DFT results

PBE+D3(BJ) gives 1T-vanadium(IV) sulfide [P-3m1] (on the lattice of VSe2) a N(E) within ~0.2 eV of EF of 0.499 states/eV per atom, a ⟨vF⟩ of 2.559 10⁵ m/s, a spin polarisation of the electronic states near the Fermi level of 8.41 % and a maximum atom-resolved spin moment of 0.781 μ_B.
PBE gives ordered Hf0.5Zr0.5N [P4/mmm] (remark: without LO-TO splitting) a highest-frequency Γ mode without LO–TO splitting of 502 cm-1.
r2SCAN gives Ga2NP [R3m] (on the lattice of Al2NP) a N(E) within ~0.2 eV of EF of 0.054 states/eV per atom.
r²SCAN+D3(BJ) predicts that ordered In0.5Ga0.5N [Cm] (-3% uniaxial strain along [001]) has an average electron effective mass of 0.10 m_e.
PBE predicts that Co4HfNbSi4 [Cmmm] (+1.6% biaxial strain in the (010) plane) has a longest center-to-vertex distance in the Hf coordination polyhedron of 3.045 Å and an out-of-plane strain ε⊥ for the (010) orientation of -1.221 %.
PBEsol predicts that PtCrO2 [R-3m] (remark: not the ground state) has a ⟨vF⟩ of 5.874 10⁵ m/s and a maximum atom-resolved spin moment of 2.673 μ_B.
r2SCAN predicts that platinum has a N(E) within ~0.2 eV of EF of 1.774 states/eV per atom, a ⟨vF⟩ of 4.187 10⁵ m/s, a G_VRH of 52.25 GPa, an E_VRH of 147.1 GPa, a C11 of 320.2 GPa and a C12 of 238.1 GPa. Measurements on it find a shear modulus of 60.9 GPa (fcc, 298 K, annealed), a Young's modulus of 168 GPa (isotropic), a C11 of 346.7 GPa (fcc, 298 K) and a C12 of 251 GPa (fcc).
PBEsol gives NbWTi2O8 [Pm] an E_form of -2.70 eV per atom.
MEAM (force field) predicts that rock-salt TiN [Fm-3m] (+0.8% biaxial strain in the (111) plane) has a V/N of 9.6 Å^3/atom. Experiment gives unstrained TiN (Fm-3m) a volume of 9.51 Å³/atom (diffraction).
LDA gives BaSr2Co3O6 [C2] a unit-cell edge length a of 9.608 Å, a lattice constant b of 5.492 Å, a unit-cell edge length c of 6.512 Å, a theoretical density of 5.658 g cm⁻³, a mean nearest-neighbour distance of 2.005 Å and a lattice angle β of the conventional cell of 90.88 deg.
PET-MAD-S 1.6 (machine-learned potential) gives ordered Al0.5In0.5 [P-6m2] an E_form of 0.22 eV per atom.
r2SCAN gives YLu2ScO6 [R3] an average electron effective mass of 0.54 m_e.
SevenNet-0 (machine-learned potential) predicts that GeSi2N4 [P21/m] (-1% biaxial strain in the (001) plane) has a strain energy of 2.734 meV atom⁻¹ and an average in-plane stress (σxx + σyy)/2 (tensile > 0) of -3.912 GPa.
PBE predicts that ordered ZnS0.5Se0.5 [P3m1] (+1.5% biaxial strain in the (0001) plane) has a computed band-gap energy of 1.70 eV.
PBE0@PBE gives Li2SrGeS4 [I-42m] (+1.6% biaxial strain in the (001) plane, other dimensions held) a computed band-gap energy of 3.88 eV. As measured, unstrained Li2SrGeS4 (I-42m) has a band gap of 3.75 eV (powder, optical absorption edge).
SevenNet-0 (machine-learned potential) predicts that Ti3WAl8 [Amm2] has a bulk modulus B of 105 GPa.
PBEsol gives Ba2ScTaO6 [P4/mmm] (-1.2% biaxial strain in the (001) plane) a computed band-gap energy of 1.09 eV. Experiment gives unstrained Ba2ScTaO6 (Fm-3m) a band gap of 4.66 eV (powder, diffuse reflectance).
PBEsol predicts that RbKAl2Br8 [Cmmm] (remark: without LO-TO splitting) has a highest-frequency Γ mode without LO–TO splitting of 324 cm-1.
PBE gives VNbO4 [P21] (spins alternating (001) planes) a magnetic moment per atom of 0.00 μB/atom.
PBEsol gives Ce2YLuO6 [P3m1] (remark: doubtful: the gap is so narrow that the bands may be crossed or inverted) a computed band-gap energy of 0.04 eV.
PET-MAD-S 1.6 (machine-learned potential) predicts that CoNi3Si8 [Pmmm] (+1% biaxial strain in the (001) plane) (remark: without LO-TO splitting) has a highest-frequency Γ mode without LO–TO splitting of 404 cm-1.
GW (G0W0 from PBE) predicts that CuPt-ordered GaAlAs2 [R3m] has a computed band-gap energy of 1.45 eV.
LDA gives KLi2BN2 [I4/mmm] (+1% biaxial strain in the (110) plane) (remark: without LO-TO splitting) a highest-frequency Γ mode without LO–TO splitting of 1705 cm-1.
PBEsol predicts that YLuO3 [P3m1] has a V/N of 12.7 Å^3/atom.